Simulation summary

Crystal; Space group; expt.; Method; Mean atomic volume [Å³/atom]
monoclinic PbGe3STe3; Cm; -; PET-OMat-S (machine-learned potential); 29
TlSe-type InGaTe2; -; -; r2SCAN+rVV10; 30
Cu3Au-type HfIr3; -; volume = 15.13 Å³/atom (diffraction); PET-MAD-S 1.6 (machine-learned potential); 15
BeCd3TeSe3; R3m; -; DFT (r2SCAN); 27
Pb2SnMgTe4; P-1; -; DFT-PBEsol; 31
Sr2CuSi2O7; P-421m; -; hybrid DFT (HSE06); 14
orthorhombic Sc3Te; Cmcm; -; DFT (r2SCAN); 24
orthorhombic AlB2PAs2; Imm2; -; DFT-PBEsol; 16
LiH4PCO3; P21/c; volume = 9.95 Å³/atom (85 K, diffraction); r2SCAN+rVV10; 10
orthorhombic Fe2NiB2; Immm; -; MACE-MPA-0 (machine-learned potential); 9
delafossite SmCuO2; -; volume = 16.51 Å³/atom (diffraction); DFT-PBEsol; 16
orthorhombic RbO4Br; Pnma; -; MACE-MPA-0 (machine-learned potential); 20
orthorhombic VNi3; Pmmn; VNi3 (I4/mmm): volume = 11.31 Å³/atom (diffraction); DFT-PBEsol; 11
Ba2SrCaSe4; P2/m; -; DFT-PBEsol; 31
K2RbAuBr2; Imm2; -; MACE-MPA-0 (machine-learned potential); 39
tetragonal Hf2IrSi2; P4/mbm; -; rMS-RPBEl; 16